Calculated properties

We ran DFT-LDA on α-NiS [P63/mmc] and found that its DOS within ~0.2 eV of EF is 0.654 states/eV per atom and its mean magnitude of the group velocity on the Fermi surface is 3.371 10⁵ m/s.
When SnSb2Se2Te2 [R-3m] (+1.6% (0001) biaxial strain, out-of-plane dimension fixed) is calculated with SCAN, the DOS within ~0.2 eV of EF is 0.297 states/eV per atom.
We ran DFT (PBEsol) on FeCO3 [R-3c] (on the lattice of CoCO3) and found that its DOS within ~0.2 eV of EF is 0.882 states/eV per atom, its spin polarization P close to the Fermi level is -100 % and its largest atomic spin magnetic moment is 3.359 Bohr magnetons. As measured, unstrained FeCO3 (calcite type, R-3c) has an ordered moment of 5 μB (for Fe, neutron diffraction).
When Sb2CS [R3m] is calculated with DFT-LDA, the DOS within ~0.2 eV of EF is 0.289 states/eV per atom and the mean magnitude of the group velocity on the Fermi surface is 7.612 10⁵ m/s.
When SnCuBaO4 [I4mm] (under 8 GPa) is calculated with r2SCAN meta-GGA (remark: doubtful), the DOS within ~0.2 eV of EF is 0.115 states/eV per atom.
When AgNb [P4/mmm] is calculated with rSCAN, the DOS within ~0.2 eV of EF is 0.964 states/eV per atom and the mean magnitude of the group velocity on the Fermi surface is 5.148 10⁵ m/s.
When Ni3Co3Fe2 [P4mm] (+0.5% uniaxial deformation along [001]) is calculated with DFT (PBEsol), the DOS within ~0.2 eV of EF is 0.821 states/eV per atom, the spin polarization P close to the Fermi level is -53.33 % and the largest atomic spin magnetic moment is 2.691 Bohr magnetons.
When SnTe [Cmcm] is calculated with DFT-LDA (remark: doubtful), the DOS within ~0.2 eV of EF is 0.032 states/eV per atom.
When Ru3CoGeSi3 [Pm] is calculated with DFT-LDA, the DOS within ~0.2 eV of EF is 0.605 states/eV per atom, the spin polarization P close to the Fermi level is 1.45 % and the largest atomic spin magnetic moment is 0.171 Bohr magnetons.
When SrAg4P2 [R-3m] is calculated with DFT-LDA, the DOS within ~0.2 eV of EF is 0.131 states/eV per atom.
We ran DFT (PBE) on Ni6BSi2 [P-62m] (sheared by +2.25% between the [1-100] and [11-20] axes) and found that its DOS within ~0.2 eV of EF is 0.440 states/eV per atom, its total energy per atom referenced to zero strain is 1.372 meV atom⁻¹ and its shear stress is 1.878 GPa.
When Ni is calculated with LDA (VWN), the DOS within ~0.2 eV of EF is 1.788 states/eV per atom, the mean magnitude of the group velocity on the Fermi surface is 2.702 10⁵ m/s, the spin polarization P close to the Fermi level is -79.55 % and the largest atomic spin magnetic moment is 0.619 Bohr magnetons. Experimentally, it has an ordered moment of 0.62 μB (for Ni, neutron scattering).